First-principles data

Co<sub>3</sub>Pd (Pmmm, orthorhombic) was studied in DFT-PBEsol, where its V/N equals 12 Å^3/atom. Within PET-OMat-S (machine-learned potential), IrPtCoAl<sub>3</sub> (P4mm, tetragonal) (-0.8% [100] uniaxial strain) is found to have a V/N of 13 Å^3/atom. Mg2CdZn2O5 (R3m) (+1% uniaxial strain along [11-20]) was studied in DFT-PBE, where its V/N equals 13 Å^3/atom. Within DFT-PBE, In<sub>5</sub>P<sub>2</sub>As<sub>3</sub> (Imm2, orthorhombic) is found to have a V/N of 28 Å^3/atom. Ti4CN3 (Pmmm) was studied in GFN1-xTB (tight binding), where its V/N equals 9 Å^3/atom. Experimentally, Ni3Mn (Pm-3m) has a volume of 11.60 Å³/atom (diffraction). Within DFT-r2SCAN, L12 Ni<sub>3</sub>Mn is found to have a V/N of 11 Å^3/atom. Within DFT-r2SCAN, CoAl2 (P-3m1) (no spin) is found to have a V/N of 13 Å^3/atom. Ti<sub>4</sub>GeSi<sub>7</sub> (C2, monoclinic) (+3% [001] uniaxial strain) was studied in DFT-PBEsol, where its V/N equals 14 Å^3/atom. MgZnSi<sub>2</sub>O<sub>6</sub> (R3, rhombohedral) was studied in DFT-r2SCAN, where its V/N equals 9 Å^3/atom. Within PBE+D3(BJ)-ATM, RbGeBr<sub>2</sub>I (P4/mmm, tetragonal) (at 8 gigapascals) is found to have a V/N of 29 Å^3/atom. CoPd (P3m1) (spins ferromagnetic) was studied in DFT-PBE, where its V/N equals 13 Å^3/atom. In experiments on Na3SbS4 (P-421c), the volume is 23.39 Å³/atom (diffraction). Within DFT (LDA), c-Na<sub>3</sub>SbS<sub>4</sub> is found to have a V/N of 21 Å^3/atom. Si9Ge3N16 (P1) (-0.5% biaxial strain in the (100) plane) was studied in PET-OMat-S (machine-learned potential), where its V/N equals 11 Å^3/atom. LiSbO<sub>2</sub> (Pmma, orthorhombic) ((001) in-plane biaxial strain of +3%) was studied in PET-OMAD-S+D3(BJ) (machine-learned potential) (remark: doubtful: it relaxed to a cell whose proportions differ from the given one's by over 8%), where its V/N equals 12 Å^3/atom. In experiments on GeO2 (P42/mnm), the volume is 9.26 Å³/atom (diffraction). Within MACE-MPA-0 (machine-learned potential), rutile GeO2 (P42/mnm) (started as Pnnm) is found to have a V/N of 10 Å^3/atom. Ag<sub>3</sub>In<sub>4</sub>Sn (Pm, monoclinic) was studied in DFT-PBE, where its V/N equals 24 Å^3/atom.